First-principles data

crystal	space group	method	result	measured
stishovite (SiO2)	P42/mnm	SevenNet-0 (machine-learned potential)	volume per atom 8.0 Å^3/atom	volume 7.75 Å³/atom (diffraction)
CuAl4MnSe8	R3m	DFT-PBEsol	net magnetization 0.28 μB/atom	-